DFT results

Crystal; Space group; Method; Remark; Result; measured
trigonal InAuMgSe2; P3m1; r2SCAN+rVV10; -; computed bandgap energy 1.45 eV; -
monoclinic VCuO2; C2/m; r2SCAN+U; the magnetic order is undecided; net magnetization 0.00 Bohr magnetons per atom; -
MnFeSi4; P4/mmm; DFT-r2SCAN; -; "density ρ 4.94 g/cc; cohesive energy E_c 4.65 eV atom⁻¹; density of states at the Fermi energy 0.28 per eV per atom"; -
monoclinic PtIr5NiCo3 (001) surface; Pm; DFT-r2SCAN; -; γ_surf 1.76 J/m2; -
rhombohedral Gd2BaK2O5; R3m; DFT-r2SCAN; -; net magnetization 0.00 Bohr magnetons per atom; -
rhombohedral WInN3; R-3m; DFT-r2SCAN; -; "density ρ 6.17 g/cc; cohesive energy E_c 5.14 eV atom⁻¹"; -
rhombohedral Mo4Nb3Ba6O21; R-3; DFT-r2SCAN; -; "G-modulus 106 GPa; Young's modulus 265 GPa"; -
tetragonal Pd2NiCo; I4/mmm; DFT-r2SCAN; -; ΔH_f 0.06 eV atom⁻¹; -
monoclinic In2Ni2O5; C2/c; r2SCAN+U; -; atomic volume 11.2 Å³ per atom; -
rhombohedral InHgTe2; R-3m; r2SCAN+rVV10; -; "density ρ 8.31 g/cc; signed distance to the hull of all other phases (positive above) 36 meV atom⁻¹; cohesive energy E_c 2.39 eV atom⁻¹; density of states at the Fermi energy 0.19 per eV per atom"; -
rhombohedral Nb7Mg9O24; R3; DFT-r2SCAN; -; net magnetization 0.12 Bohr magnetons per atom; -
cubic IrMn7 (100) surface; Fm-3m; DFT-r2SCAN; -; γ_surf 1.97 J/m2; -
monoclinic MnZn3PrN4; C2/m; DFT-r2SCAN; -; "density ρ 6.57 g/cc; signed distance to the hull of all other phases (positive above) 20 meV atom⁻¹"; -
tetragonal RuHfZnO6; P-421m; r2SCAN+rVV10; the magnetic order is undecided; "largest atom-resolved magnetic moment 1.05 Bohr magnetons; μ_0M 0.23 T; magnitude of the spin polarisation P at the Fermi energy 100 %; energy by which FM order is favored over the best competing order 2 meV per magnetic atom"; -
tetragonal Ni2Sc5Sb; I4/mcm; DFT-PBEsol; -; bulk modulus B_0 84 GPa; -
hexagonal AlPtLa (10-13) surface; P-6m2; DFT-r2SCAN; -; γ_surf 1.05 J/m2; -
tetragonal Al2Au2Zr; I4/mmm; DFT-r2SCAN; -; net magnetization 0.00 Bohr magnetons per atom; -
monoclinic Ca5P3; C2/m; r2SCAN+rVV10; the magnetic order is undecided; net magnetization 0.12 Bohr magnetons per atom; -
Ge2NbO6; P21/c; DFT-r2SCAN; -; "density ρ 4.21 g/cc; signed distance to the hull of all other phases (positive above) 119 meV atom⁻¹; cohesive energy E_c 5.54 eV atom⁻¹"; -
orthorhombic MgCN2; Cmcm; r2SCAN+rVV10; -; "density ρ 2.00 g/cc; cohesive energy E_c 5.48 eV atom⁻¹"; -
monoclinic WSnRaO6; Pc; DFT-r2SCAN; -; net magnetization 0.00 Bohr magnetons per atom; -
monoclinic Ir2Ba2S5; P21/m; DFT-r2SCAN; -; atomic volume 24.0 Å³ per atom; -
rhombohedral Mg14AlCr3O48C14; R3; DFT-r2SCAN; -; bulk modulus B_0 117 GPa; -
trigonal V3Al2S6; P-31c; DFT-r2SCAN; -; computed bandgap energy 1.42 eV; -
monoclinic FeLiAsO4; Pc; r2SCAN+U; -; "G-modulus 19 GPa; Young's modulus 50 GPa"; -
monoclinic CuAg2SbO4; Cm; r2SCAN+rVV10; -; ΔH_f -0.90 eV atom⁻¹; -
hexagonal Ni3CuCsO8; P63/mmc; r2SCAN+U; -; bulk modulus B_0 58 GPa; -
rhombohedral HfMnO3; R-3; r2SCANh; -; ΔH_f -3.07 eV atom⁻¹; -
orthorhombic InZnGeN3; Pna21; DFT-r2SCAN; -; computed direct gap E_g^dir 1.02 eV; -
TlSbTe2; R-3m; r2SCAN+rVV10; -; atomic volume 33.5 Å³ per atom; volume 32.93 Å³/atom (diffraction)
tetragonal Ta3BC2; I41/amd; DFT-r2SCAN; -; net magnetization 0.00 Bohr magnetons per atom; -
rock-salt LiCl; Fm-3m; r2SCAN0; -; computed bandgap energy 9.11 eV; band gap 9.4 eV (rock salt, mostly low-temperature values)